hexagonal close-packed Al was studied in PBE, where its cell volume per atom equals 16.6 A^3/atom. In experiments on Al (Fm-3m), the volume is 16.41 Å³/atom (diffraction).
γ-Cu3Sn (Fm-3m) was studied in MACE-MPA-0 (machine-learned potential), where its cell volume per atom equals 14.5 A^3/atom. Experiment gives Cu3Sn (Cmcm) a volume of 14.28 Å³/atom (293 K, diffraction).